[SCAN] GaInO3 (R3m): cell volume per atom = 12 Å3/atom; vs experimental value: GaInO3 (P63/mmc): volume = 11.42 Å³/atom (diffraction)
[r²SCAN] PbHfS₃ (Pnma): cell volume per atom = 23 Å3/atom; vs experimental value: volume = 23.40 Å³/atom (diffraction)
[MACE-MPA-0 (machine-learned potential)] Ni3Zn3Ga2 (Pmmm): ΔH_f = -0.2 eV per atom
[PBEsol] Au₂In₃Bi₂ (Fmm2): length of lattice vector a = 4.615 Å, lattice parameter b = 4.926 Å, lattice parameter c = 29.49 Å, ρ = 11.46 g/cm^3, mean nearest-neighbour distance = 2.976 Å
[r²SCAN+rVV10] WSn₂S₆ (C2/m), +1% [010] uniaxial strain: length of lattice vector a = 16.01 Å, lattice parameter b = 3.562 Å, lattice parameter c = 7.247 Å, ρ = 5.034 g/cm^3, mean nearest-neighbour distance = 2.469 Å, d_min(W–first shell) = 2.372 Å
[PBEsol+U] Bi₂RuFeO₆ (R3̄m): DOS near E_F (about ±0.2 eV) = 0.307 states/eV per atom, DOS spin polarization near E_F = -95.33 %, maximum local spin moment = 4.191 Bohr magnetons
[PBEsol] NaLu2NbO6 (R3), R3 order with 75% unlike pairs: calculated energy gap = 3.9 eV
[MACE-MPA-0 (machine-learned potential)] Bi₃O₄I (P4/mmm): ΔH_f = -1.3 eV per atom
[HSE06+D3] stannic sulfide (P2₁/c): electron band mass = 0.35 m_e
[r²SCAN] UMn₂Sn₂ (I4/mmm) (remark: not the ground state; doubtful: the average over energy may be far from the value at the Fermi level itself, and can even change the other way): DOS near E_F (about ±0.2 eV) = 0.976 states/eV per atom
[PBEsol] Ta2Pd (I4/mcm): cell volume per atom = 17 Å3/atom
[PET-MAD-S 1.6 (machine-learned potential)] KClF₆ (R3̄m), (112̄0) in-plane biaxial strain of +1.6%: elastic strain energy = 0.953 meV/atom, avg. in-plane stress (+ = tension) = 0.618 GPa
[TASK] BTe (Fmm2) (remark: doubtful): electron band mass = 0.37 m_e
[r²SCAN] TaCoNiAl5 (Pmm2), on the lattice of TaNbNiAl5: Debye temperature from elastic wave velocities = 431.1 K
[r²SCAN+rVV10] platinum disulphide (P6₃mc), at the lattice parameters of PbS₂: electron band mass = 0.41 m_e
[PET-MAD-S 1.6+D3(BJ) (machine-learned potential)] aluminum orthotantalate (P1): cell volume per atom = 10 Å3/atom; vs experimental value: AlTaO4 (C2/m): volume = 11.73 Å³/atom (diffraction)
[r²SCAN] Ti₃Ni₄Ge₄ (Immm): length of lattice vector a = 3.778 Å, lattice parameter b = 6.434 Å, lattice parameter c = 12.40 Å, ρ = 7.370 g/cm^3, mean nearest-neighbour distance = 2.422 Å, d_min(Ni–first shell) = 2.304 Å
[r²SCAN] Zr5Sn2C3 (R-3m): ρ = 7.092 g/cm^3, mean nearest-neighbour distance = 2.464 Å, length of lattice vector a = 3.374 Å, lattice parameter c = 51.99 Å, average distance from the Sn site to its 12 nearest neighbors = 3.242 Å
[TASK] rhombohedral elemental bismuth (R3̄m), (101̄0) in-plane biaxial strain of -1%: DOS near E_F (about ±0.2 eV) = 0.036 states/eV per atom
[PBEsol] CrPt₉Ag₂ (P4/mmm), AFM stacking of FM (110) layers: ρ = 18.68 g/cm^3, mean nearest-neighbour distance = 2.733 Å
[PBEsol] Cu₂SiSe₃ (Cc), (010) in-plane biaxial strain of -2.4%: cell volume per atom = 20 Å3/atom
[PBEsol+D3] In2Al2P3Sb (Cm): calculated energy gap = 0.4 eV
[SevenNet-l3i5 (machine-learned potential)] PtNi₂Cd₄ (R3̄m): lowest zone-centre optic mode frequency (negative when imaginary) = 62.28 1/cm
[r²SCAN] Bi₂GeO₅ (Cmc2₁): cell volume per atom = 15 Å3/atom; vs experimental value: volume = 14.46 Å³/atom (diffraction)
[BEEF-vdW] LaYIr2Zn (Pmmn): DOS near E_F (about ±0.4 eV) = 0.589 states/eV per atom
[rMS-RPBEl] FeB-type titanium monosilicide (Pnma), under +4.5% shear between [010] and [001]: DOS near E_F (about ±0.2 eV) = 0.297 states/eV per atom, elastic strain energy = 8.985 meV/atom, tangential stress = 4.264 GPa
[HSEsol] Pb₅Sn₂S₇ (C2/m), at 2 GPa: calculated energy gap = 0.2 eV
[HSE06] Hf₂Ti₂NbN₅ (R3̄m), (0001) in-plane biaxial strain of +1.2%: calculated energy gap = 0.0 eV
[PBEsol+SOC] TaCu2 (Fd-3m): DOS near E_F (about ±0.2 eV) = 1.709 states/eV per atom
[r²SCAN+D3(BJ)] BiN2F5 (Immm), +1.5% biaxial strain in the (100) plane: calculated minimum direct band gap = 2.990 eV
[r²SCAN] Ti2Al3Co3 (R-3m), on the lattice of Ti2Al3Pt3: elastic modulus C44 = 51.56 GPa, Poisson's ratio ν_H in the Hill approximation = 0.170, polycrystalline longitudinal elastic wave velocity v_l = 5.443 km s⁻¹, polycrystalline shear wave velocity = 3.432 km s⁻¹, Debye temperature from elastic wave velocities = 453.6 K
[HSE12s] Nb2IrCo (R-3m): calculated energy gap = 0.0 eV